| Compound | Symmetry | System | Method | Remark | Result | lab value |
|---|---|---|---|---|---|---|
| layered hexagonal Al0.67Sc0.33N alloyed with La (8.33% of the cation sublattice), flat layers imposed | - | σ = 0, single SQS configuration, Al28Sc16La4N48 | LDA | not checked against measurements | lattice constant a 3.498 Å; lattice constant c 4.338 Å | - |
| rock salt AlN with Zn on 16.7% of the cation sites and Ti on 16.7% of the cation sites | - | stress-free, one quasi-random Al32Zn8Ti8N48 cell | PBEsol | not checked against measurements | lattice constant a 4.127 Å | - |
| zinc blende AlN co-doped with 8.33% Mg and 8.33% Zr on the cation sites | - | σ = 0, single SQS configuration, Al40Mg4Zr4N48 | PBEsol | not checked against measurements | lattice constant a 4.452 Å | - |
| LaPd2Si2 | I4/mmm | - | r2SCAN | - | lattice constant a 4.294 Å; lattice constant c 9.924 Å | a = 4.284, c = 9.862 Å (ThCr2Si2-type tetragonal, powder X-ray diffraction) |
| TiO2 in the anatase structure with Ti-site substitution of 1 Hf per 8 f.u. | - | (001) film at +2% biaxial strain, space group P2, the ideal anatase cell's axes a ≤ b | LDA | not checked against measurements | lattice constant a 3.842 Å; lattice constant b 3.842 Å; lattice constant c 9.350 Å; volume per formula unit 34.51 Å³; largest deviation of a cell angle from 90° 0.1 degrees | - |
| CaRh2Ge2 | I4/mmm | - | r2SCAN | - | lattice constant a 4.142 Å; lattice constant c 10.4095 Å | - |
| Pt7Cu | Fm-3m | - | RPBE | - | lattice constant a 7.9177 Å | a = 7.789 Å (diffraction) |
| MgO in the B1 (NaCl) phase | - | (111) film at 0% biaxial strain, space group Fm-3m, pseudocubic axes a ≤ b ≤ c | PBEsol | not checked against measurements | lattice constant a 4.211 Å; lattice constant b 4.211 Å; lattice constant c 4.211 Å; volume per formula unit 18.66 Å³ | - |
| anatase TiO2 with 1 Mg for Ti and 1 interstitial Mg in 16 formula units | - | lowest arrangement found, stress-free, space group Pmm2, the ideal anatase cell's axes a ≤ b | PBEsol | not checked against measurements | lattice constant a 3.804 Å; lattice constant b 3.832 Å; lattice constant c 9.452 Å; volume per formula unit 34.45 Å³ | - |
| wurtzite-type GaN with magnesium substituted on 16.7% and hafnium on 16.7% of the cation sites | - | (0001) epitaxial film, -2% biaxial strain, alloy modeled by one Ga32Mg8Hf8N48 SQS | r2SCAN+rVV10 | not checked against measurements | lattice constant a 3.213 Å; lattice constant c 5.297 Å | - |
| polar Pca2₁ Hf0.5Zr0.5O2 containing Ga on 6.25% of cation sites together with compensating O-site vacancies on 1.56% of O sites | - | (111) epitaxial film, -1% biaxial strain, alloy modeled by one Hf15Zr15Ga2O63 SQS | LDA | not checked against measurements | lattice constant a 5.161 Å; lattice constant b 4.976 Å; lattice constant c 4.992 Å | - |
| L12 VRh3 | - | - | RPBE | - | lattice constant a 3.8253 Å | a = 3.784 Å (γ′, Cu3Au type) |